First-principles data

Q: What does MACE-MPA-0+D3(BJ) (machine-learned potential) give for monoclinic titanium trisulfide (P2_1/m) (remark: doubtful)?
A: The volume is 17.2 Å³ per atom.
Measurements on TiS3 (P21/m) find a volume of 18.12 Å³/atom (293 K, diffraction).

Task: estimate the PBE+D3(BJ) result for monoclinic InGaSe2 (Cm).
Answer: volume 26.9 Å³ per atom

Task: estimate the MACE-MPA-0 (machine-learned potential) result for orthorhombic aluminium niobate (Cmmm).
Answer: volume 10.7 Å³ per atom

Q: What does PBEsol give for tetragonal NaAgRe2O8 (I-4)?
A: The volume is 13.6 Å³ per atom.

Task: estimate the PET-OMat-S (machine-learned potential) result for Sn2HfGeN4 (Cm).
Answer: volume 15.9 Å³ per atom

Task: estimate the PET-OMAD-S (machine-learned potential) result for beta-pyrochlore CsW2O6.
Answer: volume 15.4 Å³ per atom

Task: estimate the PBEsol result for rhombohedral Li2AuAlAs2 (R3m).
Answer: volume 18.2 Å³ per atom

Q: What does PBEsol give for orthorhombic Ga3Al2AsSb4 (Imm2)?
A: The volume is 27.6 Å³ per atom.

Task: estimate the r2SCAN result for YInN2 (P4/mmm).
Answer: volume 13.8 Å³ per atom

Q: What does CHGNet 0.3.0 (machine-learned potential) give for rock salt hafnium monocarbide?
A: The volume is 12.6 Å³ per atom.

Q: What does PBEsol give for orthorhombic Na2SrCdSb2 (Pmc2_1)?
A: The volume is 28.7 Å³ per atom.

Task: estimate the PBEsol result for gold.
Answer: volume 17.0 Å³ per atom
Measurements on Au (Fm-3m) find a volume of 16.96 Å³/atom (diffraction).

Task: estimate the PET-MAD-S 1.6 (machine-learned potential) result for hexagonal Zr6VTe2 (P-62m).
Answer: volume 21.7 Å³ per atom

Task: estimate the PET-OMat-S (machine-learned potential) result for cubic IrPd3 (Pm-3m).
Answer: volume 15.0 Å³ per atom

Task: estimate the PET-OMAD-S (machine-learned potential) result for monoclinic Y9Sc2InN12 (C2/m).
Answer: volume 13.6 Å³ per atom

Q: What does PBEsol give for hexagonal silicon carbide (P6_3/mmc)?
A: The volume is 8.4 Å³ per atom.
Experiment gives SiC (R3m) a volume of 10.35 Å³/atom (diffraction).